| Compound | Space group | Case | Theory | Remark | Result | experiment |
|---|---|---|---|---|---|---|
| CdZnSSe | R3m, #160 | - | PBEsol | - | unit-cell edge length a 4.045 angstrom; cell parameter along the c axis 19.86 angstrom; density 5.115 g cm⁻³; nearest-neighbor distance averaged over all atoms 2.397 angstrom; shortest interatomic distance d_min 2.312 angstrom | - |
| MoO₃ (molybdic anhydride) | - | ultrathin sheet | PBE | - | CBM depth below vacuum 6.78 eV | - |
| ScVTe10 | Amm2 | sheet, 1 layer | PBE+D3(BJ) | doubtful | electronic density of states near the Fermi level (within about 0.2 eV) 0.393 states/eV per atom; spin polarization near E_F 33.89 % | - |
| W₂MoSi₆ (tungsten molybdenum silicide) | C222, #21 | (001) surface, film 6.6 angstroms in thickness | LDA | doubtful: it includes the strain energy of another functional's geometry | γ_surf 2.40 J m-2 | - |
| B20 CoSi | P213 | neutral B interstitial, 32-atom cell, Si-rich | PBEsol | - | defect formation energy 3.17 eV | - |
| shcherbinaite (divanadium pentoxide) | - | (010) surface, film 11.7 angstroms in thickness | LDA | - | calculated E_g 1.06 eV | bulk V2O5 (orthorhombic layered (Pmmn)): optical gap 2.3 eV (single crystal, 300 K, transmission EELS) |
| rock-salt HfC | Fm-3m | - | LDA | - | volume 12.0 Å^3/atom | - |
| beta-carborundum | - | (110) surface, H-terminated 6.1 Å slab | PBE | - | valence band maximum below the vacuum level 5.20 eV | - |
| La₂Bi intermetallic | I4/mmm, #139 | - | PBE | - | unit-cell edge length a 4.718 angstrom; cell parameter along the c axis 18.57 angstrom | - |
| GeSc₂SeTe₃ | Imm2, #44 | (010) surface, film 8.8 angstroms in thickness | HSE06 | - | CBM depth below vacuum 3.74 eV | - |
| NiCuSe2S2 | P2/m | - | PET-OMat-S (machine-learned potential) | - | volume 17.6 Å^3/atom | - |
| wurtzite AlN | P63mc | (10-10) surface, 13.5 Å film | PBE | doubtful: it includes the strain energy of another functional's geometry | γ_surf 2.19 J m-2 | - |